Compound; Symmetry; System; lab value; Functional; Remark; Result
intermetallic MgPt₂Ga; I4/mmm, #139; -; -; mBEEF; -; "DOS within ~0.2 eV of E_F 0.190 states/eV per atom; average Fermi velocity 11.74 10⁵ m/s"
intermetallic Cu₂Al; I4/mmm, #139; -; -; hybrid DFT (HSE06); -; atomic volume 12.7 Å^3/atom
SrAuIn2Ge; I4mm; +1% uniaxial strain along [110], other dimensions held; -; PET-OMat-S (machine-learned potential); -; "ΔE vs. the undeformed cell 0.668 meV per atom; uniaxial tensile stress (negative in compression) 0.805 GPa"
WC (tungsten carbide); Cmcm, #63; at the lattice parameters of WB; unstrained WC (P-6m2): band gap = 0 eV (a metal, no gap); hybrid DFT (HSE06); -; theoretical E_gap 0.00 eV
CsRbLi₂Te₂ (cesium rubidium lithium telluride); P4mm, #99; -; -; PET-OMat-S (machine-learned potential); without LO-TO splitting; highest optical phonon frequency at Γ 300 cm-1
YAlO₃ (yttrium aluminum oxide); R3̄c, #167; -; YAlO3 (perovskite, Pnma): formation enthalpy = -1813.4 kJ/mol (298 K); DFT (r2SCAN); -; formation energy from the elements -3.62 eV atom⁻¹
intermetallic SrHfAu₂; P4/mmm, #123; at the lattice parameters of SrHfPd₂; -; SevenNet-l3i5 (machine-learned potential); -; lowest optical phonon frequency at Γ (imaginary shown as negative) 59.62 cm-1
Sn3C6Si; R3m; -; -; vdW-DF2; -; DOS within ~0.2 eV of E_F 0.098 states/eV per atom
CuPt-ordered GaAlAs₂; -; -0.75% equibiaxial strain in (0001); -; hybrid DFT (HSE06); -; theoretical lowest direct bandgap 1.836 eV
tetragonal scheelite BiVO₄; I4₁/a, #88; +1% equibiaxial strain in (001); -; DD-r2SCANH; -; theoretical E_gap 3.53 eV
TaNbCN; Pmma, #51; -; -; r2SCAN+rVV10; -; DOS within ~0.2 eV of E_F 0.429 states/eV per atom
MnCoNi4; Pmm2; at 5 GPa; -; rVV10; -; "DOS within ~0.2 eV of E_F 1.494 states/eV per atom; spin polarisation near the Fermi level -21.69 %; maximum atom-resolved spin moment 2.701 μB"
HfNb₃P₂ (hafnium niobium phosphide); I4mm, #107; -; -; PET-OMAD-S (machine-learned potential); -; lowest optical phonon frequency at Γ (imaginary shown as negative) 95.85 cm-1
AuGaTe₂ (gold gallium telluride); P1, #1; -; -; HSE06+D3(BJ); -; theoretical E_gap 0.87 eV
Cs₃LaY₂S₆ (cesium lanthanum yttrium sulfide); Cm, #8; -; -; DFT (r2SCAN); -; formation energy from the elements -2.16 eV atom⁻¹
Na₂MgC₂O₆; R3̄, #148; -; volume = 10.54 Å³/atom (diffraction); vdW-DF3-opt2; -; atomic volume 10.5 Å^3/atom
Rb₂LuScS₄ (rubidium lutetium scandium sulfide); P3̄m1, #164; -; -; WC; -; theoretical E_gap 1.84 eV
Sc₄BSe₃; Cmmm, #65; -; -; hybrid DFT (HSE06); -; formation energy from the elements -1.55 eV atom⁻¹
intermetallic WMoRu; P4/nmm, #129; -; -; HSE12s; -; atomic volume 15.1 Å^3/atom
CsLuInF₇ (cesium lutetium indium fluoride); Amm2, #38; -; -; SevenNet-0 (machine-learned potential); -; atomic volume 16.8 Å^3/atom
intermetallic AlVW; P3m1, #156; -; -; MACE-MPA-0 (machine-learned potential); -; lowest optical phonon frequency at Γ (imaginary shown as negative) 164.7 cm-1
Heusler ScCu₂Ga; Fm3̄m, #225; -; volume = 14.59 Å³/atom (diffraction); PET-OMAD-S (machine-learned potential); -; atomic volume 14.2 Å^3/atom
CrGeSTe; R3̄m, #166; -; -; optB86b-vdW; -; "DOS within ~0.2 eV of E_F 0.345 states/eV per atom; spin polarisation near the Fermi level 96.07 %; maximum atom-resolved spin moment 3.714 μB"
intermetallic BaCa₂LaCu; P4/mmm, #123; -; -; optB88-vdW; -; DOS within ~0.2 eV of E_F 1.211 states/eV per atom
ZnY₂GeO₆; R3̄, #148; -; -; QSGW; -; theoretical E_gap 7.13 eV
TiWSi₄ (titanium tungsten silicide); F222, #22; -; -; BEEF-vdW; -; DOS within ~0.2 eV of E_F 0.329 states/eV per atom
GeSe; P3m1, #156; -; GeSe (Pnma): volume = 22.57 Å³/atom (diffraction); r2SCAN+rVV10; -; atomic volume 26.3 Å^3/atom
Ca₂BiNbO₆ (calcium bismuth niobium oxide); R3̄, #148; -; -; DFT-PBEsol; -; elastic-constant Debye temperature T_D 454.8 K
ScGe₂InSe₅; P3m1, #156; at the lattice parameters of ScGe₂BiSe₅; -; rVV10; -; lowest optical phonon frequency at Γ (imaginary shown as negative) 15.34 cm-1
NaLa₂TlTe₄ (sodium lanthanum thallium telluride); P2/m, #10; -; -; DFT (r2SCAN); -; lowest optical phonon frequency at Γ (imaginary shown as negative) 37.58 cm-1
Ga₃NPSb; P3m1, #156; -; -; MACE-MPA-0 (machine-learned potential); -; "c44 20.71 GPa; Poisson's ratio ν_H in the Hill approximation 0.374; polycrystalline P-wave velocity 3.937 km/s; shear sound speed (polycrystalline) 1.768 km/s; elastic-constant Debye temperature T_D 218.0 K"
KRb₂VO₄ (potassium rubidium vanadium oxide); I4̄2m, #121; pressure: 2.5 GPa; -; PET-OMat-S (machine-learned potential); -; atomic volume 20.0 Å^3/atom